Crystal & Space group & System & experiment & Theory & Result \\
\hline
SiC & P-6m2 & - & SiC (R3m): volume 10.35 Å³/atom (diffraction) & LDA & V/N 10.6 Å^3/atom \\
Ru5Pt3 & Pmm2 & +1% axial strain in the [100] direction & - & PET-OMAD-S (machine-learned potential) & strain energy 1.608 meV atom⁻¹; uniaxial stress σ (positive in tension) 3.625 GPa \\
KAgBr2 & P-3m1 & - & - & r2SCAN & lattice parameter a 4.292 Å; c-axis length 7.354 Å; crystal density 4.342 g cm⁻³; mean distance to the closest neighbouring atom 3.013 Å; shortest bond length from K to its first coordination sphere 3.254 Å; longest K bond length in the first coordination shell 3.677 Å \\
TiMoSi4 & Amm2 & +2.4% biaxial strain in the (100) plane, other dimensions held & - & PBEsol & average DOS within approximately ±0.2 eV of the Fermi level 0.628 states/eV per atom; mean in-plane stress σ_∥ (positive = tensile) 6.673 GPa \\
cubic perovskite BZO & - & -1% (110) biaxial strain & unstrained BaZrO3 (cubic perovskite, Pm-3m): smallest direct gap 4.86 eV (UV-visible transmittance) & PBEsol & computed E_g (direct) 3.266 eV \\
CdZnSiO4 & Imma & - & - & SevenNet-0 (machine-learned potential) & formation energy from the elements -1.68 eV/atom \\
ZrTe5 & - & sheet & - & r2SCAN & work function 4.46 eV \\
digallium triselenide & R-3m & - & - & PBE+D3(BJ) & average DOS within approximately ±0.2 eV of the Fermi level 0.188 states/eV per atom \\
LuNiP & P6_3/mmc & - & - & PBE & formation energy from the elements -1.22 eV/atom \\
SnGeTi2O8 & P3 & 3 GPa & - & r2SCAN & lattice parameter a 5.240 Å; c-axis length 9.770 Å; crystal density 2.967 g cm⁻³; mean distance to the closest neighbouring atom 1.777 Å; shortest bond length from O to its first coordination sphere 1.711 Å; longest O bond length in the first coordination shell 1.933 Å \\
Pb3O2S & P-3m1 & - & - & MACE-MPA-0 (machine-learned potential) & C11 73.48 GPa; C12 94.03 GPa; C13 61.81 GPa; C33 97.65 GPa; C44 9.06 GPa \\
Ta5Co11 & P4mm & - & - & MACE-MPA-0 (machine-learned potential) & lowest Γ-point phonon frequency excluding acoustic modes (imaginary reported as negative) 59.58 cm-1 \\